Calculated properties

C14H16Cl2N2O6 [No. 2], -2.4% biaxial strain in the (100) plane by rVV10 => volume 9 Å³ per atom; vs measured: unstrained C14H16Cl2N2O6 (P-1): volume 9.91 Å³/atom (180 K, diffraction)